At the r²SCAN+rVV10 shifted to the HSE06 gap level, Bi4Te5S (Cm, No. 8) shows a refractive index nb at 589 nm of 6.93, a refractive index n for 589 nm light polarised almost normal to the a–b plane of 7.27 and an index of refraction at 3° to the a-axis for a wavelength of 589 nm of 6.92.
At the r2SCAN level, titanium aluminum boride (TiAlB4) (Immm, No. 71) shows a volume per atom of 8.5 Å³ per atom.
According to r2SCAN, Ba2Mg(BO3)2 (R-3m, No. 166) has a calculated volume deformation potential of the minimum direct band gap of -8.11 eV and an inverse volume compressibility of 88.6 GPa.
At the r2SCAN level, intermetallic Co2Pt (Pnma, No. 62) shows an average net Bader charge per Co atom of 0.38 e and an average net Bader charge per Pt atom of -0.75 e.
At the r²SCAN+rVV10 level, zirconium tin sulfide (Zr3Sn2S8) (C2/m, No. 12) shows a dE_g/dP of -67.4 meV/GPa, a calculated band gap volume deformation potential of 3.37 eV and an inverse volume compressibility of 50.0 GPa.
At the r2SCAN level, intermetallic Hf2TiIn (P4/mmm, No. 123) shows a volume per atom of 20.6 Å³ per atom.
At the r2SCAN level, La2Mn3FeGe4 (P-4m2) shows a bare plasma frequency ωpl of 1.16 eV, an rms Fermi velocity ⟨v_F²⟩^(1/2) of 1.71 ×10⁵ m/s, a ρ0 × λ of 70.5 ×10⁻¹⁶ Ω m², a min. plasma freq. of 0.61 eV, a largest principal plasma frequency of 1.36 eV and a ρ0λ along the best axis of 51.0 ×10⁻¹⁶ Ω m².
According to r²SCAN+U, barium lutetium neptunium oxide (Ba2LuNpO6) (Fm-3m, No. 225) has an average volume of barium atoms by Bader partitioning of 24.1 Å^3, an average volume of lutetium atoms by Bader partitioning of 11.4 Å^3, an average volume of neptunium atoms by Bader partitioning of 14.4 Å^3 and an average volume of oxygen atoms by Bader partitioning of 14.6 Å^3.
According to r2SCAN, intermetallic SmAu3Al7 (R-3c, No. 167) has a NN Au–Al separation of 2.58 Å and a NN Sm–Au separation of 3.25 Å.
At the r²SCAN+rVV10 level, Zr3Br2Cl4 (P3m1, No. 156) shows a density-of-states mass of conduction electrons of 2.5 mₑ, a 300 K effective density of conduction-band states NC of 1e+20 per cm³, an energy distance from the lowest conduction band to the next of 0.03 eV, a hole mass of 0.68 mₑ, a m*_DOS,h of 1.5 mₑ and a valence band effective density of states Nv at 300 K of 4.6e+19 per cm³.
At the HSE06 level, cesium rubidium indium chloride (CsRbInCl3) (C2/m, No. 12) shows a calculated band gap of 2.06 eV.
According to r2SCAN, LiGd2RuO6 (P21/c) has a NN Ru–O separation of 1.95 Å, a NN Li–O separation of 2.04 Å and a NN Gd–O separation of 2.28 Å.
According to r²SCAN+rVV10 shifted to the HSE06 gap, potassium thallium silver chloride (KTlAgCl3) (P2_1/m, No. 11) has an index of refraction at 25° to the a-axis for a wavelength of 589 nm of 1.88, a refractive index nb at 589 nm of 1.89 and a refractive index at 589 nm at 19° to the c axis of 1.91.
According to r2SCAN, Mg2ZnAl3 (R-3m) has an abs. cross section per particle volume (small sphere in water, 400–700 nm) of 5.5 μm²/μm³ and an abs. cross section per particle volume (small sphere in water, 700–1350 nm) of 1.7 μm²/μm³.
According to r2SCAN, strontium hafnium zirconium arsenide (Sr2HfZrAs4) (P2/m, No. 10) has a ħω_p (intraband, unscreened) of 1.68 eV, a smallest principal Drude plasma energy ħω_p of 1.44 eV, a lowest volume plasmon energy Ep of 15.39 eV, a solar energy absorption of an opaque layer of 59 %, a VLT (10 nm film) of 42 % and a width of the hyperbolic region of 0.00 eV.
According to r2SCAN, the 193Ir Mössbauer parameters of intermetallic HfIr3Zn2 (Cmmm, No. 65) has a mean isomer shift δ with respect to metallic iridium of -0.41 mm/s.
At the r2SCAN level, Ag2CO3 (C2/c, No. 15) shows a volume per atom of 12.9 Å³ per atom. Experiment gives Ag2CO3 (P21/m) a volume of 12.57 Å³/atom (diffraction).
According to r2SCAN, calcium platinum zinc germanide (Ca2PtZn4Ge3) (P-4m2, No. 115) has a NN Zn–Ge separation of 2.43 Å, a NN Pt–Zn separation of 2.55 Å and a NN Ca–Zn separation of 3.14 Å.
According to r2SCAN, intermetallic TiVW (P3m1, No. 156) has an absolute value of the spin moment μS at the Ti site (SOC included) of 0.34 μ_B, an absolute value of the spin moment μS at the V site (SOC included) of 1.05 μ_B and an absolute value of the spin moment μS at the W site (SOC included) of 0.16 μ_B.
At the r2SCAN level, Mg2GeS4 (Pnma, No. 62) shows an elastic constant C11 of 92.4 GPa, an elastic constant C12 of 37.7 GPa, an elastic constant C13 of 31.7 GPa, an elastic constant C22 of 92.2 GPa, an elastic constant C23 of 30.9 GPa and an elastic constant C33 of 144 GPa.
At the HSE06 level, C21H14F2OS (P2_1, No. 4) shows a calculated smallest direct gap of 3.45 eV and a calculated electronic band gap Eg with SOC included of 3.38 eV.
At the r²SCAN+rVV10 level, PtTe2Se2 (C2/m) shows a ρλ product along the least favorable axis of 95.0 ×10⁻¹⁶ Ω m².
According to HSE06, NpGe2F8 (C2/m, No. 12) has a calculated smallest direct gap of 3.07 eV.
At the r2SCAN level, Sr2ZnAsN (P2_1/m, No. 11) shows an effective electron mass at 20° to the [101] direction of 0.63 mₑ, a me* along b of 0.66 mₑ and an effective electron mass at 7° to the [10−1] direction of 1.8 mₑ.